CI₄ (Fdd2, no. 43) | PBEsol+D3 | E_f 0.1 eV atom⁻¹
CrCu3Te4 (P-43m) | PBEsol | electronic DOS in a window of about ±0.2 eV centered on the Fermi energy 0.386 states/eV per atom | near-EF spin polarization 95.19 % | maximum atom-resolved spin moment 1.549 μ_B
LaNiO₃ (R3̄c, no. 167) | r2SCAN | a-axis lattice constant 5.430 Å | c 13.07 Å | ρ 7.331 g cm⁻³ | mean NN distance 2.033 Å | min. NN distance for Ni 1.925 Å; vs lab value: a = 5.454, c = 13.106 Å (diffraction), density 7.219 g/cm³ (rhombohedral)
C₆Al₂Cl₁₀N₂Se₄ (P1̄, no. 2) | LDA | effective mass of electrons 1.74 m_e
TiNb₂AlC₂ (P6₃/mmc, no. 194) | HSE06 (remark: without LO-TO splitting) | ω_max(Γ) 691 1/cm
C₈H₆F₃NO (P1̄, no. 2), at a pressure of 4.5 GPa | r2SCAN+D3(BJ)-ATM | V/N 8 A^3/atom; vs lab value: C8H6F3NO (P-1) at ambient pressure: volume 10.30 Å³/atom (150 K, diffraction)
Pd₂AlSn (P2₁/c, no. 14), [001] axis strained by -2.4%, remaining dimensions unchanged | PBEsol | uniaxial normal stress (compression negative) -4.907 GPa
WTi₂Mo₂C₅ (R3m, no. 160), under biaxial strain of -3.6% in the (0001) plane | MS0 | electronic DOS in a window of about ±0.2 eV centered on the Fermi energy 0.396 states/eV per atom
MgAl₂Se₄ (Aem2, no. 39) | TPSS (remark: doubtful: it includes the strain energy of another functional's geometry) | E_f -1.0 eV atom⁻¹
In₂S₃ (Pnma, no. 62) | r2SCAN+D3(BJ) | ρ 4.263 g cm⁻³ | mean NN distance 2.515 Å | a-axis lattice constant 14.06 Å | b-axis lattice constant 3.791 Å | c 9.526 Å | average of the 7 shortest interatomic distances from the In site 2.856 Å; vs lab value: In2S3 (I41/amd): density 4.63 g/cm³
ScTaN₂O (P4mm, no. 99) | r2SCAN | V/N 14 A^3/atom
HfCo₆Sn (P4/mmm, no. 123) | vdW-DF2 | magnetic moment per atom 0.7 Bohr magnetons per atom
Ag₈Sn₃ (C2/m, no. 12) | PBEsol | V/N 18 A^3/atom
MgTe (F-43m) | LDA | B0 39 GPa
K₃SeO₄F (I4/mcm, no. 140), +2.25% [100]/[001] shear strain | LDA | calculated band-gap energy 4.0 eV
CoNi₄Ru₂Al₄ (P3m1, no. 156), +2.25% [112̄0]/[11̄00] shear strain | r2SCAN | calculated band-gap energy 0.0 eV
C₁₀H₂I₂O₂S₂ (P2₁/c, no. 14), at a pressure of 3 GPa | LDA | calculated band-gap energy 0.5 eV
NbS2, sheet, -1% uniaxial strain in its plane, at right angles to a shortest lattice vector | PBEsol | electronic DOS in a window of about ±0.2 eV centered on the Fermi energy 0.604 states/eV per atom | elastic strain energy 0.952 meV per atom | σ2D (uniaxial, tensile positive) -0.866 N/m
HgPbSeTe (R3m) | PET-OMat-S (machine-learned potential) | V/N 38 A^3/atom
C₆H₄BrNO (P2₁/c, no. 14) | HSE06+D3 (remark: doubtful) | effective mass of electrons 6.17 m_e
Nb₂WSi₃C₆ (P3m1, no. 156), uniaxial strain ∥ [11̄00]: -1% | PET-OMAD-S (machine-learned potential) | elastic strain energy 0.942 meV per atom | uniaxial normal stress (compression negative) -2.544 GPa
Ga₂AlAs₃ (Cm, no. 8) | r2SCAN | ρ 4.749 g cm⁻³ | mean NN distance 2.454 Å | a-axis lattice constant 17.45 Å | b-axis lattice constant 4.014 Å | c 8.026 Å | lattice parameter β (conventional cell) 103.3 degrees
ordered Sn₀.₅Si₀.₅C (R3m, no. 160), lattice parameters set to GeSiC₂ values | r2SCAN+rVV10 | calculated band-gap energy 0.0 eV
Hf2PdNiSi4 (Pm) | SCAN+rVV10 | V/N 15 A^3/atom